First-principles data

Compound; Space group; Method; Result
cubic EuBa₂AsO₆; Fm3̄m; the Hubbard-I limit (on PBEsol, with multiplets scaled to measurement); "charge-transfer energy from the filled bands to the 4f shell 2.8 eV; valence of the lanthanide in the Hubbard-I limit 3"
BaCr2O4; Fd-3m; r2SCAN+U; formation energy -2.40 eV per atom